First-principles data

With DFT (PBE), we obtain for rock-salt GaN (space group Fm-3m) an energy of formation of 0.0 eV per atom. Measurements on GaN (P63mc) find a formation enthalpy of -37.7 kcal/mol (standard heat of formation extracted from N2 equilibrium pressure curve, equilibrium N2 pressure). Calculations on cubic perovskite lead metastannate with PW91 yield a volume of 14 Å³ per atom. Measurements on PbSnO3 (Fd-3m) find a volume of 15.39 Å³/atom (diffraction). With CHGNet 0.3.0 (machine-learned potential), we obtain for ordered Mg0.125Cd0.375Zn0.5O (space group P3m1) (+1.5% isotropic strain within the (0001) plane) a volume of 14 Å³ per atom. Calculations on a 2D form of indium gallium selenide In5GaSe6 with rVV10 yield a computed smallest direct gap of 1.445 eV. With DFT (PBE), we obtain for Ga3AlN4 (space group P3m1) (remark: without LO-TO splitting) a top optical phonon of 740 cm⁻¹. With DFT (r2SCAN), we obtain for tetragonal rutile stannic oxide (Imma symmetry before relaxation) an elastic constant C44 of 99.47 GPa and an energy relative to the rutile structure of -0.02 meV/atom. Experiment gives it a C44 of 103 GPa (single crystal, ultrasonic pulse superposition). Calculations on Cd5ZnS3Se3 (space group P3m1) (+1% isotropic strain within the (0001) plane) with PET-OMat-S (machine-learned potential) yield an energy relative to the unstrained cell of 1.342 meV/atom and a mean in-plane stress, positive in tension of 0.792 GPa. With DFT (PBEsol), we obtain for ordered NaLiS0.5Se0.5 (space group R3m) a computed smallest direct gap of 2.602 eV.